Compound  Space group  System  expt.  Method  Remark  Result
Hf₄CN₃  R-3m, rhombohedral  -  -  PET-MAD-S 1.6 (machine-learned potential)  -  relative energy E_rel vs. the C2/m (form 1) polymorph 7.03 meV per atom
InCu₇O₄  C2/m, monoclinic  -  -  r2SCAN meta-GGA  -  formation enthalpy -0.5 eV per atom
MgCu₄O₅  I-4m2, tetragonal  -  -  GGA-PBE  doubtful: it includes the strain energy of another functional's geometry  formation enthalpy -0.8 eV per atom
AlAs  -  -1% (111) biaxial strain  unstrained AlAs (F-43m): smallest direct gap 3.13 eV (Γ point)  HSE06@PBE  -  theoretical direct band gap 2.630 eV
KMnGeO₄  P2₁, monoclinic  -  -  r2SCAN meta-GGA  -  net magnetization 0.0 μB per atom
ScAl₃O₆  R-3, rhombohedral  -  -  GGA-PBEsol  -  formation enthalpy -3.1 eV per atom
ThSi  P63/mmc  -3% uniaxial strain along [0001]  unstrained ThSi (Pnma): volume 24.08 Å³/atom (diffraction)  GGA-PBEsol  -  atomic volume 32 A^3/atom
Rb₄HgP₂  R-3m, rhombohedral  -  -  PBE0@PBE  -  theoretical direct band gap 2.276 eV
Si₅GeN₈  Cc, monoclinic  -  -  PBE+D3(BJ)  -  electron band mass 0.57 m_e
monoclinic In₂Ge₂O₇  -  +2.4% (010) biaxial strain  -  PBE+D3  -  electron band mass 0.21 m_e
CrSi2-type VGe₂  -  -  -  GGA-PBE  -  formation enthalpy -0.2 eV per atom
Ca₂PBr  P-6m2, hexagonal  -  -  r2SCAN meta-GGA  -  calculated density 2.498 g/cm3; mean NN distance 2.883 angstrom; a-axis lattice constant 5.043 angstrom; unit cell dimension c 5.765 angstrom; Ca-site bond length averaged over the 5 nearest neighbours 2.900 angstrom
Al₂PAs  P-4m2, tetragonal  [110] axis strained uniaxially by -1%  -  GGA-PBEsol  -  atomic volume 22 A^3/atom
In₄P₃Sb  R3m, rhombohedral  -  -  r2SCAN meta-GGA  doubtful  elastic stiffness constant C44 25.50 GPa; VRH Poisson's ratio 0.405; calculated Vickers hardness (empirical relation) 1.810 GPa; longitudinal sound speed in the polycrystalline material 3.875 km s⁻¹; transverse wave speed c_T in a polycrystalline solid 1.548 km s⁻¹; elastic Debye temperature θ_D 172.0 K
Fe₅Mn₃  Im-3m, cubic  -  -  MACE-MPA-0 (machine-learned potential)  -  atomic volume 11 A^3/atom
CSi4  R-3m  -  -  revTPSS  -  near-Fermi-level density of states (DOS, window half-width ≈ 0.2 eV) 0.164 states/eV per atom